Computed values

Experiment gives unstrained Cu3PSe4 (Pmn21) a volume of 20.39 Å³/atom (diffraction).
Q: What does PBEsol give for Cu3PSe4 (copper selenophosphate) (space group P-43m, cubic) ((001)-plane biaxial strain: +1%)?
A: The V/N is 20.2 Å³ per atom.

Task: estimate the MACE-MPA-0 (machine-learned potential) result for ordered Ta0.5Nb0.5V2 (space group F-43m, cubic).
Answer: heat of formation -0.09 eV per atom

Task: estimate the SevenNet-l3i5 (machine-learned potential) result for CuIn3As2S2 (space group P-4m2, tetragonal) (in the CuIn3P2S2 lattice).
Answer: wavenumber of the lowest-lying optical phonon at the Brillouin zone centre (negative if imaginary) 42.96 cm^-1

Task: estimate the PBEsol result for Y2Zn2AsSbO2 (space group P4mm).
Answer: wavenumber of the lowest-lying optical phonon at the Brillouin zone centre (negative if imaginary) 57.60 cm^-1 and lattice thermal conductivity perpendicular to the c axis at 300 K 3.732 W/m-K

Q: What does PBEsol give for LaPt4Ag (space group P-6m2, hexagonal)?
A: The heat of formation is -0.61 eV per atom.

Q: What does r2SCAN give for Y2BiSbS6 (space group Pm, monoclinic)?
A: The wavenumber of the lowest-lying optical phonon at the Brillouin zone centre (negative if imaginary) is 53.94 cm^-1.

Task: estimate the HSE06+D3 result for SiBr2Cl (space group C2/m, monoclinic) (at a pressure of 2 GPa).
Answer: longest Cl bond length in the first coordination shell 2.025 angstrom and ΔV/V -18.14 %

Q: What does HSE06 give for Hf2MoIn (space group P4/mmm, tetragonal) (at a pressure of 6 GPa)?
A: The density of states within about 0.2 eV of the Fermi energy is 0.377 states/eV per atom and the average vF is 5.291 10⁵ m/s.

Q: What does SevenNet-0 (machine-learned potential) give for CaGd2InS (space group P4/mmm) (remark: not the ground state)?
A: The V/N is 29.5 Å³ per atom.

When unstrained SrIn2O4 (Pnma) is measured, the static permittivity is 11.2 (polycrystal, infrared reflectivity).
Q: What does r2SCAN give for CaFe2O4-type strontium indate ((001)-plane biaxial strain: -1.6%)?
A: The static k value is 12.4.

Q: What does r2SCAN give for MgGa2SiN4 (space group I-42m, tetragonal) (at a pressure of 3 GPa)?
A: The V/N is 10.8 Å³ per atom.

Q: What does PBEsol give for orthorhombic lanthanum gallate (space group Pnma, orthorhombic) (+1.5% shear deformation between [001] and [010]) (remark: without LO-TO splitting)?
A: The highest phonon wavenumber at q = 0 (without LO–TO splitting) is 682 cm^-1.

Q: What does HSE06 give for Rb2Mg2PBi (space group P4mm) (on the lattice of K2Mg2PBi)?
A: The computed lowest direct band-gap energy E_dir is 1.589 eV.

Task: estimate the PET-OMAD-S (machine-learned potential) result for Li2Al (space group Cmmm, orthorhombic).
Answer: V/N 16.1 Å³ per atom

Q: What does PBEsol give for Ti2PdRhZn2In2 (space group P-4m2, tetragonal) (remark: without LO-TO splitting)?
A: The highest phonon wavenumber at q = 0 (without LO–TO splitting) is 247 cm^-1.

Q: What does PBEsol+DMFT give for CoCu2 (space group P-3m1, trigonal)?
A: The maximum dynamically screened moment of a d shell in the paramagnetic state is 0.968 Bohr magnetons, the largest instantaneous d-shell magnetic moment is 1.646 Bohr magnetons and the mass enhancement m*/m is 2.704.

Task: estimate the PBEsol result for Ga4AlBN6 (space group R3, rhombohedral) ([0001] axis strained by +2%, remaining dimensions unchanged) (remark: without LO-TO splitting).
Answer: highest phonon wavenumber at q = 0 (without LO–TO splitting) 757 cm^-1

Q: What does HSE12 give for ZnGa7 (space group Fm-3m) (remark: doubtful: the k-mesh, or the interpolation on it, may be too coarse)?
A: The density of states within about 0.2 eV of the Fermi energy is 0.238 states/eV per atom.

Task: estimate the PET-MAD-S 1.6 (machine-learned potential) result for Sr2PdCuAs2 (space group P-6m2).
Answer: V/N 23.1 Å³ per atom

Q: What does r²SCAN0 give for Cu2ZnGeS3Te (space group Cm, monoclinic)?
A: The V/N is 20.4 Å³ per atom.

Q: What does PET-MAD-S 1.6 (machine-learned potential) give for SrGaSi (space group I41md, tetragonal)?
A: The heat of formation is -0.53 eV per atom.

Q: What does r2SCAN give for WNbCN (space group Pmma, orthorhombic) (in the TaNbCN lattice)?
A: The average nearest-neighbor distance is 2.164 angstrom and the average W-site bond length (6 nearest neighbors) is 2.221 angstrom.

Q: What does PBEsol give for Ca3SnGe2Te6 (space group P1, triclinic)?
A: The vL (polycrystal) is 3.435 km/s, the vt (polycrystal) is 1.941 km/s and the ΘD (elastic) is 206.7 K.

Task: estimate the r²SCAN+D3(BJ) result for ZrTiPtSe6 (space group P3m1, trigonal).
Answer: heat of formation -1.09 eV per atom

Q: What does DD-RSH-CAM give for Hf3SnO8 (space group I-42m)?
A: The computed lowest direct band-gap energy E_dir is 6.880 eV.

Q: What does r²SCAN+D3(BJ) give for Li2Ag2SeTe (space group P-6m2) (remark: doubtful: it includes the strain energy of another functional's geometry)?
A: The heat of formation is -0.56 eV per atom.

Q: What does PBEsol give for SrAg2Te2 (space group P-3m1, trigonal) (remark: doubtful: the cell is unstable against strain in DFT)?
A: The elastic modulus C11 is 71.02 GPa, the elastic modulus C12 is 38.70 GPa, the elastic modulus C13 is 34.03 GPa, the elastic modulus C33 is 68.81 GPa and the elastic modulus C44 is -18.86 GPa.

Q: What does HSE06 give for K3Lu3Se2S4 (space group C2/m, monoclinic)?
A: The maximum zone-centre vibrational frequency of the computational cell is 264.2 cm^-1 and the ΔH_mix relative to KLuSe2 (P-3m1) and KLuS2 (P-3m1) is 4.697 meV per atom.

Q: What does PBEsol give for VNiGa2 (space group P4/mmm, tetragonal)?
A: The direction-averaged ρλ is 12.05 10⁻¹⁶ Ω m², the bulk resistivity × MFP, basal plane is 12.51 10⁻¹⁶ Ω m², the c-axis resistivity scaling figure of merit (ρ0λ) is 11.22 10⁻¹⁶ Ω m², the isotropic Poisson ratio (VRH) is 0.335, the vL (polycrystal) is 5.604 km/s and the vt (polycrystal) is 2.793 km/s.

When unstrained RuB2 (Pmmn) is measured, the band gap is 0 eV (a metal, no gap).
Task: estimate the HSE06 result for orthorhombic ruthenium diboride ((100)-plane biaxial strain: -0.5%).
Answer: computed energy gap 0.00 eV

Task: estimate the r2SCAN result for YPtP2 (space group I-4m2, tetragonal).
Answer: heat of formation -1.21 eV per atom

Q: What does PBEsol give for LaZrC (space group Pmmn)?
A: The density of states within about 0.2 eV of the Fermi energy is 0.844 states/eV per atom, the arithmetic mean of the Voigt and Reuss shear moduli is 30.05 GPa, the modulus of elasticity (Hill average) is 75.11 GPa, the direction-averaged ρλ is 16.66 10⁻¹⁶ Ω m², the isotropic Poisson ratio (VRH) is 0.250 and the vL (polycrystal) is 3.796 km/s.